Computed values

With PET-OMat-S (machine-learned potential), we obtain for Pd substituting for Au in FeAuSb4 (P21/c) (1 in 4) a substitution energy E_sub of -0.5 eV.

Calculations on the (11-20) surface of GaAl4AsSb4 (R3m) (6.4 Å film) with r²SCAN yield a surface formation energy of 0.7 J m⁻².

With AK13, we obtain for the Pb_Sc defect in thortveitite-type Sc2Ge2O7 (x_Pb = 25%) a theoretical largest Eg near the Fermi energy of 2.779 eV and a theoretical ε(lowest unoccupied) − ε(highest occupied) of 0.000 eV.

Calculations on the Sb_Bi defect in a sheet of BiPd5Se2 (sublattice concentration 1/4) with r2SCAN+SOC (remark: doubtful: it includes the strain energy of another functional's geometry) yield a substitution energy E_sub of -0.8 eV.

Calculations on the (010) surface of La5Sn2Ge (Pbam) (12.7 Å film) with GGA-PBEsol yield a DOS near EF (about ±0.2 eV) of 0.877 states/eV per atom.

With r2SCAN+SOC, we obtain for Cu2RhBa (R-3m, no. 166) a DOS near EF (about ±0.2 eV) of 0.490 states/eV per atom and a Fermi velocity averaged over the Fermi surface of 4.941 10⁵ m/s.

With SOGGA, we obtain for the (100) surface of Sc2Pd2Ag (P4/mbm) (7.3 Å film) (remark: doubtful: it includes the strain energy of another functional's geometry) a surface formation energy of 1.6 J m⁻².

Calculations on the In_Ni defect (4-fold site) in VNi2S4 (Imma, no. 74) (sublattice concentration 1/8) with DFT-LDA yield a DOS near EF (about ±0.4 eV) of 0.591 states/eV per atom, a net magnetic moment of the simulation cell (spin only) of 0.001 μB and a maximum local spin moment of 0.003 μB.

Calculations on the Va_Ga^× defect (5-fold site) in Ga2PdPtCa (P4/nmm, no. 129) (30-atom simulation cell) with r²SCAN yield a mean outward relaxation of the nearest neighbours around the defect of -0.004 Å and a maximum change in position of a host atom of 0.276 Å.

Calculations on a (11-20)-oriented CrTl2NaCl6 surface (P-3m1, no. 164) (13.8 Å thick) with GGA-PBEsol yield a surface formation energy of 0.1 J m⁻².

With r2SCAN+D3(BJ), we obtain for B5As3Sb2 (C2) a ΔHf of 0.1 eV atom⁻¹.

Calculations on La3Mn2N5 (Immm) with PET-OMat-S (machine-learned potential) (remark: not the ground state) yield a volume per atom of 14 A^3/atom.

With HSE06+D3(BJ), we obtain for a sheet of HfZrNbS6 (P312) (4 layers) a DOS near EF (about ±0.2 eV) of 0.393 states/eV per atom.

Calculations on the Pt_Pd defect (next to 4 Ag, 2 La and 6 Pd) in Ag2Pd5La (C2/m, no. 12) (sublattice concentration 1/20) with GGA-PBEsol yield a DOS near EF (about ±0.4 eV) of 0.419 states/eV per atom.

Calculations on AgYSe2 (P-421m, no. 113) with GGA-PBEsol yield an elastic stiffness c13 of 43.90 GPa, an elastic stiffness c33 of 76.49 GPa, an elastic stiffness c44 of 30.20 GPa and a Poisson's ratio from the Hill-averaged bulk and shear moduli of 0.288.

With r2SCAN+D3(BJ), we obtain for an ultrathin sheet of Mo2S2SeTe (Pm, no. 6) (3-layer-thick film) (remark: doubtful) an ionization energy of 4.0 eV.

With MACE-MPA-0 (machine-learned potential), we obtain for Co3Cu (P3m1) a K0 of 178 GPa.

With HISS, we obtain for a (100)-oriented NiYGe3 surface (Cmmm, no. 65) (4.0 Å thick) a theoretical band-gap energy of 0.0 eV. In the lab, bulk NiYGe3 (Cmmm) shows a band gap of 0 eV (a metal, no gap).

Calculations on ZrTi2Ni4Ge4 (Imm2) with MACE-MPA-0 (machine-learned potential) yield a K0 of 154 GPa.

Calculations on an ultrathin sheet of TiHfSe2Te2 (Cm, no. 8) (1-layer) with DFT-LDA yield a DOS near EF (about ±0.2 eV) of 0.281 states/eV per atom.

Calculations on the Va_Ba^× defect in MoZrBa2O6 (I4/mmm, no. 139) (30-atom simulation cell) with WC yield a DOS near EF (about ±0.4 eV) of 0.319 states/eV per atom, a spin polarization near the Fermi level of 8.42 %, a net magnetic moment of the simulation cell (spin only) of 0.750 μB and a maximum local spin moment of 0.825 μB.

With DD-RSH-CAM, we obtain for a neutral Hf vacancy in Sc2HfSiO7 (Cm) (44-atom cell) a theoretical ε(lowest unoccupied) − ε(highest occupied) of 4.997 eV, a net magnetic moment of the simulation cell (spin only) of 4 μB and a maximum local spin moment of 0.883 μB.

Calculations on Zn at the B position in YSrBS4 (P21/m) (1 out of 4) with r²SCAN yield a lattice parameter a of 6.297 Å, a unit cell dimension b of 6.235 Å, a lattice parameter c of 8.019 Å, an average distance from the dopant site to its 4 nearest neighbors of 2.271 Å and a lattice volume change on a per-atom basis of 2.143 %.

With r²SCAN, we obtain for Fe5Ge (P-3m1, no. 164) (remark: doubtful) an elastic stiffness c44 of 46.10 GPa, a Poisson's ratio from the Hill-averaged bulk and shear moduli of 0.362, a polycrystalline longitudinal elastic wave velocity vl of 5.354 km/s, a transverse acoustic velocity vT in polycrystalline form of 2.490 km/s and a Debye temperature from elastic wave velocities of 365.2 K.